Computed values

ordered MgSn$_{0.5}$Ge$_{0.5}$P$_{2}$ (I$\bar{4}$) by HSE06 -> magnetic moment per atom 0.00 μB per atom
Co$_{2}$Ga$_{2}$Ge (P$\bar{3}$m1) by r2SCAN -> magnetic moment per atom 0.00 μB per atom
MgCdO2 (R-3m) by HSEsol -> magnetic moment per atom 0.00 μB per atom
In$_{2}$Te$_{2}$Se (Cc) by r²SCAN+rVV10 -> magnetic moment per atom 0.00 μB per atom
Pu2Ir2Zn (Immm) by r2SCAN (remark: the magnetic order is undecided) -> magnetic moment per atom 0.00 μB per atom
Nd$_{3}$AsSe$_{2}$ (Immm) by r²SCAN+rVV10 (remark: 4f moments left out) -> magnetic moment per atom 0.00 μB per atom
CuAlSiSe4 (I-4) by r²SCAN+rVV10 -> magnetic moment per atom 0.00 μB per atom
Mg$_{2}$CdTeSe$_{2}$ (Cmc2$_{1}$) by r²SCAN+rVV10 -> magnetic moment per atom 0.00 μB per atom
rock-salt SnAs by r2SCAN -> magnetic moment per atom 0.00 μB per atom
LaPtSi$_{2}$ (Cmcm) by r2SCAN -> magnetic moment per atom 0.00 μB per atom
HfNiAl (P$\bar{6}$2m) by r2SCAN -> magnetic moment per atom 0.00 μB per atom
Ca$_{3}$BiMn$_{4}$O$_{12}$ (Pm) by r2SCAN -> magnetic moment per atom 0.65 μB per atom
Pr5Co19B6 (P6/mmm) by r2SCAN (remark: 4f moments left out; the magnetic order is undecided) -> magnetic moment per atom 0.63 μB per atom [experiment: saturation moment per atom 0.79 μB (saturation magnetization)]
Tm2SiO5 (P21/c) by r2SCAN (remark: 4f moments left out) -> magnetic moment per atom 0.00 μB per atom
Cu$_{3}$AlS$_{4}$ (I$\bar{4}$2m) by r2SCAN -> magnetic moment per atom 0.00 μB per atom
ErNiGa$_{4}$ (Cmcm) by r2SCAN (remark: 4f moments left out) -> magnetic moment per atom 0.00 μB per atom